{"compound": "β-quartz GeO2", "method": "HSE06", "calculated lowest direct band-gap energy E_dir [eV]": 4.963, "expt.": "GeO2 (rutile, P42/mnm): band gap 4.68 eV (10 K, optical absorption)"}
{"compound": "In3BP4", "space_group": "P-43m, No. 215", "system": "P = 0.5 GPa", "method": "GLLB-SC", "calculated lowest direct band-gap energy E_dir [eV]": 1.552}
{"compound": "W2InNaO8", "space_group": "P2, No. 3", "system": "lattice fixed to that of CuInW2O8", "method": "HSE06", "calculated lowest direct band-gap energy E_dir [eV]": 4.649}
{"compound": "CaSeO4", "space_group": "Cmcm, No. 63", "method": "mBJ", "calculated lowest direct band-gap energy E_dir [eV]": 6.810}
{"compound": "Sc2O3", "space_group": "R3m, No. 160", "system": "P = 4 GPa", "method": "LDA", "calculated lowest direct band-gap energy E_dir [eV]": 3.493, "expt.": "Sc2O3 (Ia-3) at ambient pressure: band gap 5.7 eV"}
{"compound": "wurtzite MgO", "method": "LDA", "calculated lowest direct band-gap energy E_dir [eV]": 3.229, "expt.": "MgO (rock-salt, Fm-3m): band gap 7.8 eV (approximate)"}
{"compound": "GeSi2", "space_group": "C2/m, No. 12", "system": "(001) in-plane biaxial strain of +1.5%", "method": "GFN1-xTB (tight binding)", "calculated lowest direct band-gap energy E_dir [eV]": 0.757}
{"compound": "In4Te2SeS", "space_group": "P3m1, No. 156", "system": "-3% biaxial strain in (0001), no Poisson relaxation", "method": "LDA", "calculated lowest direct band-gap energy E_dir [eV]": 0.195}
{"compound": "Al2K2SSe3", "space_group": "P3m1, No. 156", "method": "HSE06", "calculated lowest direct band-gap energy E_dir [eV]": 0.658}
{"compound": "CdI2", "system": "isolated sheet", "method": "PBEsol", "calculated lowest direct band-gap energy E_dir [eV]": 2.655}
{"compound": "HfGeO4", "space_group": "Cmmm, No. 65", "method": "LDA", "calculated lowest direct band-gap energy E_dir [eV]": 1.574}
{"compound": "SnGeSi10", "space_group": "Cm, No. 8", "method": "LDA", "calculated lowest direct band-gap energy E_dir [eV]": 0.453}
{"compound": "ZnCdCl4", "space_group": "C2/m, No. 12", "system": "+3% shear, axes [010] and [001]", "method": "PBE+D3(BJ)", "calculated lowest direct band-gap energy E_dir [eV]": 3.824}
{"compound": "HgCd3S4", "space_group": "P3m1", "method": "GLLB-SC", "calculated lowest direct band-gap energy E_dir [eV]": 1.435}
{"compound": "Al3NO3", "space_group": "R-3m, No. 166", "system": "+2% strain applied along the [0001] axis", "method": "PBEsol", "calculated lowest direct band-gap energy E_dir [eV]": 4.040}
{"compound": "AlGaInAs3", "space_group": "P3m1, No. 156", "method": "PBE", "calculated lowest direct band-gap energy E_dir [eV]": 0.229}
{"compound": "Ga4TeSe2S", "space_group": "P3m1, No. 156", "system": "-4.5% biaxial strain in (0001), no Poisson relaxation", "method": "HSE06", "calculated lowest direct band-gap energy E_dir [eV]": 1.340}
{"compound": "CuCsF2", "space_group": "R-3m, No. 166", "method": "LDA", "calculated lowest direct band-gap energy E_dir [eV]": 0.655}
{"compound": "GaAlO3", "space_group": "R32, No. 155", "method": "HSEsol", "calculated lowest direct band-gap energy E_dir [eV]": 5.986, "expt.": "GaAlO3 (alloy, R-3c): band gap 6.45 eV (film, XPS energy-loss onset)"}
{"compound": "HfPbO3", "space_group": "I4/m, No. 87", "method": "PBEsol", "calculated lowest direct band-gap energy E_dir [eV]": 2.250, "expt.": "HfPbO3 (perovskite, Pbam): band gap 3.4 eV (optical measurement)"}
{"compound": "wurtzite ZnO", "space_group": "P63mc", "system": "+1% uniaxial strain along [0001]", "method": "revPBE+D3(BJ)", "calculated lowest direct band-gap energy E_dir [eV]": 0.830, "expt.": "unstrained ZnO (hexagonal, P63mc): band gap 3.3 eV"}
{"compound": "Ga2InP3", "space_group": "Imm2, No. 44", "system": "(001) in-plane biaxial strain of +1%", "method": "MS2", "calculated lowest direct band-gap energy E_dir [eV]": 1.784}
{"compound": "AlN", "system": "(10-10) in-plane biaxial strain of -0.8%", "method": "revPBE", "calculated lowest direct band-gap energy E_dir [eV]": 4.268, "expt.": "unstrained AlN (2H, P63mc): band gap 6.2 eV (300 K)"}
{"compound": "TiZrMg2O6", "space_group": "P4/mmm, No. 123", "system": "5 GPa, relaxed from P4/mmm", "method": "HSE06", "calculated lowest direct band-gap energy E_dir [eV]": 2.510}
{"compound": "CdTe", "system": "uniaxial ε_[001] = +1.6%, ε⊥ = 0", "method": "PW91", "calculated lowest direct band-gap energy E_dir [eV]": 0.547, "expt.": "unstrained CdTe (β, F-43m): band gap 1.44 eV (300 K)"}
{"compound": "GeZrTi2O8", "space_group": "Imm2, No. 44", "system": "lattice fixed to that of HfZrTi2O8", "method": "LAK", "calculated lowest direct band-gap energy E_dir [eV]": 1.878}
{"compound": "ZnMg2O3", "space_group": "P-3m1, No. 164", "system": "+2% biaxial strain in (0001), no Poisson relaxation", "method": "GW (G0W0 from PBE)", "calculated lowest direct band-gap energy E_dir [eV]": 5.268}
{"compound": "Ga4Se3S", "space_group": "Cm, No. 8", "method": "rev-vdW-DF2", "calculated lowest direct band-gap energy E_dir [eV]": 0.849}
{"compound": "Sn2AsPCl2", "system": "isolated sheet", "method": "r2SCAN", "calculated lowest direct band-gap energy E_dir [eV]": 1.930}
{"compound": "NbLi2AsO6", "space_group": "R3, No. 146", "method": "HSE06@PBE", "calculated lowest direct band-gap energy E_dir [eV]": 4.865}
{"compound": "zinc-blende ZnS", "space_group": "F-43m, No. 216", "method": "HSE06@PBE", "calculated lowest direct band-gap energy E_dir [eV]": 3.418, "expt.": "band gap 3.6 eV (β, 0 K)"}
{"compound": "In2AlP3", "space_group": "P3m1", "system": "+2% biaxial strain in the (11-20) plane, other dimensions held", "method": "PBEsol", "calculated lowest direct band-gap energy E_dir [eV]": 0.653}